Calculated properties

[r2SCAN meta-GGA] ScInSiGeO7 (No. 5), C2 ordered phase, 100% dissimilar pairs: enthalpy of formation = -2.66 eV per atom
[MACE-MPA-0 (machine-learned potential)] MoSiC2 (No. 156): lowest zone-centre optic mode frequency (negative when imaginary) = -72.53 1/cm
[r2SCAN meta-GGA] In3GaTe2Se2 (C2), -1.6% uniaxial strain along [001]: maximum first-shell bond length around indium = 4.615 Å, ⟨ε_⊥⟩ = 0.648 %
[DFT (PBE)] Pt2NCl (P-4m2), -1.6% biaxial strain in the (001) plane: volume = 15.5 A^3/atom
[r2SCAN meta-GGA] trigonal LiNbO3, -0.5% uniaxial strain parallel to [11-20]: volume = 10.5 A^3/atom [measured: unstrained LiNbO3 (R3c): volume 10.62 Å³/atom (293 K, diffraction)]
[PET-OMat-S (machine-learned potential)] tetragonal perovskite PbTiO3, under biaxial strain of -3% in the (001) plane (remark: doubtful: it relaxed to a cell whose proportions differ from the given one's by over 8%): volume = 13.9 A^3/atom [measured: unstrained PbTiO3 (P4mm): volume 12.62 Å³/atom (298 K, diffraction)]
[PET-OMAD-S (machine-learned potential)] MgCN2 (No. 166): volume = 10.8 A^3/atom
[SCAN] TiTaCo6 (P4/mmm), +1.2% uniaxial strain along [100]: density of states N(E) averaged over approximately E_F ± 0.2 eV = 0.672 states/eV per atom
[PET-OMat-S (machine-learned potential)] Ga5As4Sb (No. 8), +1.5% uniaxial strain parallel to [010]: ΔE vs. the undeformed cell = 1.528 meV atom⁻¹, uniaxial stress (+ tensile, − compressive) = 1.314 GPa
[DFT (PBEsol)] CrTaSe4, nanosheet: a-axis length = 3.446 Å, lattice constant b = 5.860 Å, average nearest-neighbor distance ⟨d_NN⟩ = 2.496 Å, height difference Δz between the highest and lowest atoms = 3.216 Å, min. Ta–1NN distance = 2.551 Å, maximum first-shell bond length around tantalum = 2.574 Å
[DFT (PBEsol)] WN (No. 186) (remark: without LO-TO splitting): maximum zone-center phonon frequency (no LO-TO splitting) = 737 1/cm
[PET-MAD-S 1.6 (machine-learned potential)] Rb2Te (No. 194) (remark: without LO-TO splitting): maximum zone-center phonon frequency (no LO-TO splitting) = 109 1/cm
[DFT (PBE)] WMo3O12, nanosheet, +2% equibiaxial in-plane strain (remark: doubtful): electron affinity (EA) = 6.74 eV
[DFT-LDA] ZnGeN2 (No. 156), under biaxial strain of +2.25% in the (0001) plane: volume = 11.5 A^3/atom [measured: unstrained ZnGeN2 (Pna21): volume 11.40 Å³/atom (diffraction)]
[DFT (PBE)] SnGeSe2 (R-3m), +1.2% biaxial strain in the (0001) plane: ΔE vs. the undeformed cell = 1.789 meV atom⁻¹, half-trace of the in-plane stress tensor (compression negative) = 1.000 GPa
[DFT (PBE)] Sb3O7F (No. 65), under biaxial strain of +1% in the (010) plane: density of states N(E) averaged over approximately E_F ± 0.4 eV = 0.092 states/eV per atom, ΔE vs. the undeformed cell = 3.176 meV atom⁻¹, half-trace of the in-plane stress tensor (compression negative) = 4.204 GPa
[r2SCAN meta-GGA] LiCa2Co3O6 (No. 69): maximum local spin moment = 1.280 μB
[DFT (PBE)] Ba2SnTiO6 (P4/mmm), at 8 GPa: a-axis length = 5.699 Å, lattice parameter c = 4.051 Å, calculated density = 6.780 g/cm3, average nearest-neighbor distance ⟨d_NN⟩ = 2.156 Å, mean bond length between the Sn site and its 6 nearest neighbours = 2.057 Å
[DFT-LDA] Cu2NBr (No. 5): density of states N(E) averaged over approximately E_F ± 0.2 eV = 0.536 states/eV per atom, average v_F = 4.739 10⁵ m/s
[DFT (PBE)] Ba2SrTi3O9 (Cmmm), -1.5% uniaxial strain along [001]: CBM effective mass = 0.60 mₑ
[PET-OMAD-S (machine-learned potential)] RuIn3 (P42/mnm), -3% uniaxial strain along [001]: volume = 21.8 A^3/atom
[MACE-MPA-0 (machine-learned potential)] ZrTi3Si2Ge2 (Pm), -1.6% biaxial strain in the (010) plane: volume = 15.8 A^3/atom
[DFT-LDA] MgBe2P2 (No. 164), -2.4% uniaxial strain parallel to [11-20]: static ε_r = 16.3
[DFT (PBE)] wurtzite CdSe (No. 186): G_H = 14.68 GPa, E_VRH = 39.70 GPa, elastic stiffness constant C11 = 65.46 GPa, elastic stiffness constant C12 = 37.40 GPa, elastic stiffness constant C13 = 30.76 GPa [measured: shear modulus 15.3 GPa, Young's modulus 42 GPa, C11 74.1 GPa (hexagonal, single crystal, 298 K), C12 45.16 GPa (hexagonal, single crystal, 298 K), C13 39.26 GPa (single crystal, 298 K)]
[DFT (PBEsol)] Pb2ZrTiO6 (No. 25): enthalpy of formation = -2.48 eV per atom
[DFT (PBE)] α-LiAlO2 (R-3m): G_H = 100.6 GPa, E_VRH = 244.3 GPa, elastic stiffness constant C11 = 395.9 GPa, elastic stiffness constant C12 = 86.38 GPa, elastic stiffness constant C13 = 27.50 GPa
[r2SCAN meta-GGA] PbO, nanosheet, uniaxial strain ε_yy = -1.2%, y in-plane and ⊥ shortest lattice vector: ionization energy = 5.02 eV
[PBE+U] Mn3FeSi2O8 (No. 4): computed lowest unoccupied minus highest occupied band energy on the Brillouin-zone sampling grid (can exceed the band gap, 0 if smaller than 0.1 eV) = 2.46 eV
[DFT (PBE)] A15 Nb3Pt (No. 223), under biaxial strain of +1.5% in the (111) plane: density of states N(E) averaged over approximately E_F ± 0.2 eV = 1.250 states/eV per atom
[HSE06@PBE] MgNb2O6 (No. 113), uniaxial ε_[110] = +2.25%, ε_⊥ = 0: computed bandgap energy = 4.39 eV [measured: unstrained MgNb2O6 (Pbcn): optical gap 4.2 eV (single crystal, 15 K, optical absorption edge)]
[PET-OMat-S (machine-learned potential)] Pd2Au7Sn3 (P3m1): volume = 18.9 A^3/atom
[DFT (PBE)] Li2Ca2Mg2O5 (P-3m1): CBM effective mass = 0.96 mₑ